Computed values

trigonal Cd4Zn2SSe5 (P3m1) by r²SCAN => unit-cell parameter a 4.185 angstrom, cell length c 20.75 angstrom
rhombohedral ScAlGa2O6 (R3) by MACE-MPA-0 (machine-learned potential) => mean atomic volume 10.1 Å³/atom
trigonal B2AsSb(11-20) surface (P3m1), 5.3 Å film by HSEsol (remark: doubtful: the step to a band edge, which was taken from another method's bands, may not hold here) => theoretical E_gap 0.44 eV
monoclinic Na2CoSnO4 (C2/m), V_{Co}⁰ center, 32-atom cell by GGA-PBE => total magnetization of the cell 9 μB, maximum local spin moment 2.569 μB
monoclinic InGaAl2O6 (Cm) by PBE+D3(BJ) (remark: doubtful: it includes the strain energy of another functional's geometry) => enthalpy of mixing ΔH_mix from the Cm end members GaAlO3 and InAlO3 -17.25 meV/atom
orthorhombic ordered Cd0.5Hg0.5S(100) surface (Pca21), 3.6 Å film by HSE06@PBE => ionization energy 6.18 eV
D022 niobium trialuminide(100) surface, 3.8 Å film by GGA-PBEsol => mean nearest-neighbour distance 2.640 angstrom, vertical distance between the film's topmost and bottommost nuclei 1.861 angstrom, shortest interatomic distance d_min 2.610 angstrom
pyrite-type palladium diselenide(001) surface, 9.3 Å film by WC => electron work function 4.85 eV [experiment: PdSe2 (puckered pentagonal layered, Pbca): work function = 4.88 eV (film, 20 layers, Kelvin probe force microscopy)]
antifluorite potassium sulfide(111) surface, 16.6 Å film by DFT-LDA => theoretical lowest direct band-gap energy E_dir 2.315 eV
trigonal TlAlPAs (P3m1) by r²SCAN => mean atomic volume 25.0 Å³/atom
orthorhombic lanthanum scandate(001) surface, 5.7 Å film by GGA-PBE => mean nearest-neighbour distance 2.103 angstrom, vertical distance between the film's topmost and bottommost nuclei 4.593 angstrom, shortest interatomic distance d_min 2.005 angstrom
ordered HfTe1.5S1.5, 2D form by r²SCAN => DOS within ~0.4 eV of E_F 0.167 states/eV per atom
cubic Y2ZnCu (Fm-3m) by MS2 => DOS within ~0.4 eV of E_F 0.796 states/eV per atom, enthalpy of mixing ΔH_mix from the Pm-3m end members YZn and YCu 13.48 meV/atom
rhombohedral manganese(II) oxide (MnO) (R-3m), V_{Mn}⁰ center, 28-atom cell, Mn-rich by r²SCAN+rVV10 => energy of formation 1.93 eV
HfZrTiN3 (Imm2), neutral N vacancy (site 3 of 3), 30-atom cell by GGA-PBEsol => mean outward displacement of first-shell atoms from the defect site 0.072 angstrom, maximum host-atom displacement Δr_max 0.114 angstrom
tetragonal ordered Sc0.6In0.4N(110) surface (I4/mmm), 9.1 Å film by DFT-LDA (remark: doubtful: it includes the strain energy of another functional's geometry) => γ_surf 1.25 J/m2
beta-vanadium pentoxide by r²SCAN => theoretical lowest direct band-gap energy E_dir 2.069 eV [experiment: V2O5 (Pmmn): smallest direct gap = 2.3 eV (powder, diffuse reflectance)]
orthorhombic TiMo(010) surface (Cmmm), 11.7 Å film by DFT-LDA => DOS within ~0.2 eV of E_F 1.118 states/eV per atom
B1 yttrium nitride(001) surface, 14.6 Å film by LAK => theoretical E_gap 0.76 eV [experiment: bulk YN (Fm-3m): band gap = 1.5 eV]
tetragonal WGeSi (I4mm) by PET-MAD-S 1.6 (machine-learned potential) => G_H 151.4 GPa, Young's modulus (Voigt–Reuss–Hill average) 358.5 GPa, second-order elastic constant C11 347.2 GPa, second-order elastic constant C12 108.0 GPa, second-order elastic constant C13 95.10 GPa, second-order elastic constant C33 412.8 GPa
rhombohedral GaAl3AsSb3 (R3m), V_{Sb}⁰ center (next to 1 Al and 3 Ga), 32-atom cell, from the pure elements by WC (remark: doubtful: it includes the strain energy of another functional's geometry) => energy of formation 2.73 eV
rhombohedral Ca2PI(11-20) surface (R-3m), 8.6 Å film by r²SCAN => γ_surf 0.77 J/m2
monoclinic magnesium metasilicate (MgSiO3) (C2/m), (100)-oriented surface, 20.7 Å film by PBE+D3(BJ) => theoretical E_gap 3.37 eV [experiment: bulk MgSiO3 (enstatite, Pbca): band gap = 8.8 eV (300 K, normal-incidence specular reflectance)]
indium phosphide (InP), thin film exposing the (110) face, about 8 Å thick by DFT-LDA => ionization energy 5.41 eV
Al2PSb (R3m) by GGA-PBE => theoretical E_gap 0.36 eV
orthorhombic ordered TaAs0.5P0.5 (Imm2) by SevenNet-l3i5 (machine-learned potential) => G_H 88.08 GPa, Young's modulus (Voigt–Reuss–Hill average) 228.1 GPa
cubic boron nitride (BN) (F-43m), (110)-oriented surface, 8.9 Å film by LAK => electron affinity χ 3.74 eV [experiment: BN (cubic, F-43m): electron affinity = -0.3 eV]
wurtzite ZnS (P63mc), (11-20) surface, 5.8 Å film by GGA-PBE => ionization energy 6.26 eV [experiment: ZnS (phase not stated): ionisation energy = 7.5 eV]
beta-silicon nitride (P63/m), V_{N}⁰ center (site 2 of 2), 28-atom cell, Si-rich by PBE+D3 (remark: doubtful: it includes the strain energy of another functional's geometry) => energy of formation 3.36 eV
trigonal SnSSe (P3m1), 2D form, 2 layers by HSEsol => theoretical E_gap 1.46 eV [experiment: SnSSe (alloy, P-3m1): band gap = 1.59 eV (nanostructure, diffuse reflectance)]
L12-ordered Fe3Pt(111) surface, 6.5 Å film by GGA-PBEsol => DOS within ~0.2 eV of E_F 1.316 states/eV per atom, spin polarization near E_F -75.25 %, maximum local spin moment 2.890 μB
In4GaSb2As3 (Cm) by GGA-PBEsol => density 5.654 g/cm3, mean nearest-neighbour distance 2.605 angstrom, unit-cell parameter a 22.60 angstrom, cell parameter along the b axis 4.373 angstrom, cell length c 6.158 angstrom, angle between the a and c axes of the conventional cell 105.7 °